First-principles data

When NiAl (Pm-3m) is measured, the formation enthalpy is -132.6 kJ/mol (solution calorimetry). At the PBEsol level, beta-nickel monoaluminide shows a formation energy of -0.68 eV per atom. According to PBEsol, rhombohedral CdAl<sub>2</sub>SO<sub>3</sub> (space group R-3m) has a formation energy of -1.97 eV per atom. At the RPBE level, W2Ni (space group I4/mmm) shows a formation energy of 0.28 eV per atom. According to PBE, monoclinic PbTaSi<sub>2</sub>C<sub>2</sub>Ge<sub>2</sub> (space group P2) has a formation energy of 0.49 eV per atom. At the revPBE level, cubic CsRbAgInCl<sub>6</sub> (space group F-43m) shows a formation energy of -1.49 eV per atom. According to PBEsol, trigonal Cd<sub>2</sub>ZnSeTe<sub>2</sub> (space group P3m1) has a formation energy of -0.43 eV per atom. At the r2SCAN+D3(BJ)-ATM level, hexagonal GaI<sub>3</sub>O<sub>9</sub> (space group P6<sub>3</sub>) shows a formation energy of -0.74 eV per atom. According to PET-OMat-S (machine-learned potential), orthorhombic GaAl<sub>3</sub>Sb<sub>4</sub> (space group Amm2) has a formation energy of -0.14 eV per atom. At the PBEsol level, hexagonal CaAgP (space group P-62m) shows a formation energy of -0.82 eV per atom. At the MS2 level, defect chalcopyrite CdAl<sub>2</sub>Te<sub>4</sub> (space group I-4) shows a formation energy of -0.49 eV per atom. In the lab, GaSe (phase not stated) shows a formation enthalpy of -146.4 kJ/mol (298 K). At the PBE+D3(BJ) level, 2H β-gallium(II) selenide shows a formation energy of -0.57 eV per atom. At the PET-MAD-S 1.6+D3(BJ) (machine-learned potential) level, trigonal InGa<sub>5</sub>As<sub>6</sub> (space group P3m1) shows a formation energy of -0.40 eV per atom. According to LDA, hexagonal La<sub>2</sub>Zn<sub>6</sub>Ge<sub>3</sub> (space group P-62m) (remark: doubtful: it includes the strain energy of another functional's geometry) has a formation energy of -0.46 eV per atom. At the WC level, PbTa3C2Ge2 (space group Cmm2) (remark: doubtful: it includes the strain energy of another functional's geometry) shows a formation energy of 0.52 eV per atom. According to PBEsol, cubic Y<sub>3</sub>HoN<sub>4</sub> (space group Pm-3m) has a formation energy of -1.81 eV per atom. In experiments on MoCo3 (P63/mmc), the formation enthalpy is -21.2 kJ/mol (298 K, solid-electrolyte emf data). At the PET-OMat-S (machine-learned potential) level, MoCo3 (space group Pm-3m) shows a formation energy of -0.01 eV per atom. At the PET-OMAD-S (machine-learned potential) level, triclinic TaNbRe<sub>2</sub>Si<sub>8</sub> (space group P-1) shows a formation energy of -0.49 eV per atom. At the SCAN level, orthorhombic iron tetraboride (remark: doubtful: it includes the strain energy of another functional's geometry) shows a formation energy of -0.10 eV per atom. At the MACE-MPA-0 (machine-learned potential) level, rhombohedral RuNi (space group R-3m) shows a formation energy of 0.17 eV per atom. At the PBE level, monoclinic Co<sub>2</sub>PtNi<sub>3</sub>Si<sub>6</sub> (space group Pm) shows a formation energy of -0.48 eV per atom. At the PET-MAD-S 1.6 (machine-learned potential) level, Hf2ZrC3 (space group Immm) shows a formation energy of -1.10 eV per atom. According to SevenNet-0+D3(BJ) (machine-learned potential), BaSnF4 (space group P4/nmm) has a formation energy of -3.13 eV per atom. According to PBE+D3(BJ), a two-dimensional structure of rhombohedral LaZrBr<sub>2</sub> (space group R3m) (1L) has a formation energy of -1.04 eV per atom. At the PBE+D3(BJ) level, a two-dimensional structure of monoclinic Bi<sub>3</sub>SbSeTe<sub>5</sub> (space group Cm) (1L) shows a formation energy of -0.14 eV per atom.